A sheet of VTe2 (+3% biaxial strain in its plane) was studied in HSE06 (remark: doubtful: this k-mesh is coarse for a metal), where its workfunction equals 5.23 eV. Within HSE06@PBE, Al2PAs (space group R3m) is found to have a calculated lowest direct bandgap of 2.886 eV. HfTaC2 (space group P-4m2) was studied in vdW-DF, where its elastic Debye temperature θD equals 345.2 K. zinc-blende SiGe was studied in LDA, where its K0 equals 84 GPa. Within PBE, V2O5 (space group Cmmm) is found to have an atomic volume of 11.7 A^3/atom. As measured, V2O5 (Pmmn) has a volume of 12.91 Å³/atom (diffraction). CuAu-ordered Ga2AsSb (space group P-4m2) was studied in RPBE+D3, where its enthalpy of formation equals -0.24 eV/atom. Within PBE, RuNi (space group P4/mmm) (on the lattice of RuIr) is found to have a density of states N(E) averaged over approximately EF ± 0.2 eV of 1.761 states/eV per atom, an average band velocity magnitude at EF of 2.980 10⁵ m/s and a largest local spin magnetic moment μ_spin of 0.000 μB. Ba2TiTaO6 (space group P4/mmm) (-1% biaxial strain in the (100) plane) was studied in PBE, where its density of states N(E) averaged over approximately EF ± 0.2 eV equals 0.227 states/eV per atom, its energy difference ΔE with respect to the unstrained lattice equals 3.020 meV/atom and its average of the two in-plane principal stresses (tension taken as positive) equals -3.549 GPa. CoAgAl2 (space group P4mm) (on the lattice of CoCuAl2) was studied in PBEsol, where its net magnetic moment μ equals 0.16 μB/atom. BaSrZr2O6 (space group Imm2) (at 16 GPa) was studied in LDA, where its calculated lowest direct bandgap equals 3.637 eV. PtCu2Al3 (space group Fmm2) (at 1.5 GPa) was studied in r2SCAN, where its density of states N(E) averaged over approximately EF ± 0.2 eV equals 0.326 states/eV per atom. Within PBE, YScIn2N4 (space group I4/mmm) (remark: doubtful) is found to have a density of states N(E) averaged over approximately EF ± 0.2 eV of 0.010 states/eV per atom. In2Si2O7 (space group C2/m) (+2.4% uniaxial strain along [100]) was studied in PBE+D3, where its energy difference ΔE with respect to the unstrained lattice equals 4.156 meV/atom and its σ (uniaxial, tension positive) equals 4.434 GPa. SiO2 (space group Cmcm) (+1% biaxial strain in the (100) plane, other dimensions held) was studied in non-SCC DFTB (tight binding), where its energy difference ΔE with respect to the unstrained lattice equals 3.368 meV/atom and its average of the two in-plane principal stresses (tension taken as positive) equals 2.966 GPa. Within PBEsol, CdZn4Se5 (space group I-4m2) (-2% biaxial strain in the (100) plane) is found to have a hole effective mass (harmonic mean over directions) of 0.214 m₀, an energy difference ΔE with respect to the unstrained lattice of 6.916 meV/atom and an average of the two in-plane principal stresses (tension taken as positive) of -2.250 GPa. CsCu2Br3 (space group Cmcm) (-0.5% uniaxial strain along [010]) was studied in GLLB-SC, where its average electron effective mass equals 0.40 m₀. Within PET-OMat-S (machine-learned potential), GeSi4C5 (space group I-4) is found to have a lowest zone-center optical phonon frequency (negative if imaginary) of 274.6 cm⁻¹. K3RbSeTe4 (space group Ima2) was studied in PBEsol+D3, where its enthalpy of formation equals -0.61 eV/atom. PbGeSbAs (space group R3m) was studied in r2SCAN (remark: doubtful: it includes the strain energy of another functional's geometry), where its enthalpy of formation equals 0.10 eV/atom. Within rSCAN, KScNb2O6 (space group I-42m) is found to have a density of states N(E) averaged over approximately EF ± 0.2 eV of 0.585 states/eV per atom. Within LAK, Hf4TiSi5 (space group Immm) is found to have a density of states N(E) averaged over approximately EF ± 0.2 eV of 0.222 states/eV per atom. Cr4AlC3 (space group P6_3/mmc) was studied in PBE, where its largest local spin magnetic moment μ_spin equals 1.240 μB. Within PBE, Ba2ZrTiO6 (space group Amm2) is found to have an a-axis lattice constant of 8.144 Å, a b-axis lattice constant of 5.917 Å, a cell parameter along the c axis of 5.965 Å, a calculated density of 5.889 g/cm³, an average distance from each atom to its closest neighbor of 2.134 Å and a maximum distance from Ba to its first-shell neighbors of 3.138 Å. La2YCr2Pb7 (space group Cmmm) was studied in PBE, where its calculated band gap on the k-point mesh, which may exceed the true gap (0 if below 0.1 eV) equals 0.00 eV. KSrCO3F (space group P-6m2) was studied in r2SCAN (remark: doubtful), where its hole effective mass (harmonic mean over directions) equals 1.928 m₀. A sheet of PbFI (-1.5% biaxial strain in its plane) was studied in SevenNet-l3i5 (machine-learned potential), where its lowest zone-center optical phonon frequency (negative if imaginary) equals 38.24 cm⁻¹. Within MACE-MPA-0 (machine-learned potential), LiBSe2 (space group P3m1) (+3% biaxial strain in the (0001) plane) (remark: without LO-TO splitting) is found to have an ω_max(Γ) of 651 cm⁻¹. TiO2 (space group C222_1) was studied in rigid-ion Morse (force field) (remark: without LO-TO splitting), where its ω_max(Γ) equals 984 cm⁻¹. Measurements on TiO2 (P42/mnm) find a highest zone-centre phonon of 828 cm⁻¹ (300 K, polarised Raman). Within LDA, Pb4SSeTe2 (space group C2/m) (+0.75% uniaxial strain along [100]) (remark: doubtful: the gap is so narrow that the bands may be inverted) is found to have an average electron effective mass of 0.11 m₀. NaSnP (space group P63mc) was studied in r2SCAN+D3(BJ), where its elastic stiffness c33 equals 48.70 GPa, its elastic stiffness c44 equals 16.70 GPa, its Poisson's ratio from the Hill-averaged bulk and shear moduli equals 0.232, its longitudinal wave velocity of the polycrystalline aggregate equals 4.223 km/s, its S-wave velocity of the polycrystalline material equals 2.494 km/s and its elastic Debye temperature θD equals 281.7 K. CSi7 (space group Pm) was studied in PBE, where its density of states N(E) averaged over approximately EF ± 0.2 eV equals 0.076 states/eV per atom. PdNiSi2 (space group Pmn21) was studied in PBE (remark: doubtful), where its density of states N(E) averaged over approximately EF ± 0.2 eV equals 0.241 states/eV per atom.